formula, symmetry, case, lab value, functional, calculated smallest direct gap [eV]
CsLiWO4, F-43m, -, -, PBE0@PBE, 6.703
C1 Sn1, #186, "+3% uniaxial strain along [1-100], other dimensions held", -, HSE03, 1.331
Ge1 Sc2 Se2 Te2, #44, -, -, DFT (r2SCAN), 0.712
2H-AlP, -, -, AlP (F-43m): smallest direct gap 3.6 eV (298 K), DFT (LDA), 2.335
SiGe, P3m1, -1% uniaxial strain along [1-100], -, HSE06@PBE, 1.178
Ga2 In1 N3, #119, -1% biaxial strain in the (001) plane, -, PBE+D3, 0.761
Ge2 Sc2 Te5, #164, -, -, DFT-PBE, 0.713
CsYCdSe3, Cmcm, +1% biaxial strain in the (010) plane, "CsYCdSe3 (Cmcm): optical gap 2.54 eV (for light along the 11.1 Å axis, at an unstated temperature, by optical absorption, on a single crystal)", HSE06@PBE, 2.950
Ga1 N3 Sc1 Y1, #44, on the lattice of YScInN3, -, DFT (r2SCAN), 1.773
ordered In₀.₅Al₀.₅N, #156, -, "In0.5Al0.5N (alloy, wurtzite, P63mc): optical gap 2.56 eV (film, sputtered on sapphire, degenerate n-type 10^20-10^21 cm-3, Burstein-Moss shifted)", DFT-PBE, 0.616
Nb1 O5 Ta1, #10, -, -, DFT (LDA), 2.047
Te2 W1, -, "free-standing 2D crystal, -0.75% biaxial strain in its plane", -, DFT-PBE, 1.146